DFT results

1. SrPdSi3 (100) surface (I4mm), t_film = 10.7 Å: HSEsol calculated band gap 0.00 eV
2. Zr2PdGa (110) surface (P4/mmm), t_film = 6.4 Å: WC (remark: doubtful: it includes the strain energy of another functional's geometry) surface energy 1.69 J/m2
3. Tl2HfSe3 (010) surface (P21/m), t_film = 5.9 Å: DFT-r2SCAN calculated band gap 1.72 eV
4. Cs2AsF5 (I4mm): SevenNet-0+D3(BJ) (machine-learned potential) shear modulus (Hill average) 5.75 GPa, Young's modulus (Hill average) 15.25 GPa, elastic constant C11 23.55 GPa, elastic constant C12 8.68 GPa, elastic constant C13 10.72 GPa, elastic constant C33 24.59 GPa
5. Sc2IrPtIn4 (Amm2), neutral Sc vacancy (next to 2 Pt), 24-atom cell: vdW-DF-cx density of states within about 0.4 eV of the Fermi level 0.488 states/eV per atom
6. AgAlS2 (Pna21), (010) surface, 11.8 Å film: mBEEF (remark: doubtful: it includes the strain energy of another functional's geometry) surface energy 0.46 J/m2
7. Lu2Si2O7 (P21/c): DFT-PBEsol calculated widest gap near the Fermi level 4.783 eV, calculated gap between filled and empty levels 4.783 eV [measured: Lu2Si2O7 (C2/m): optical gap 7.15 eV (10 K, exciton peak in synchrotron VUV luminescence excitation)]
8. La2O (P4/mmm): DFT-r2SCAN volume 23.1 Å³/atom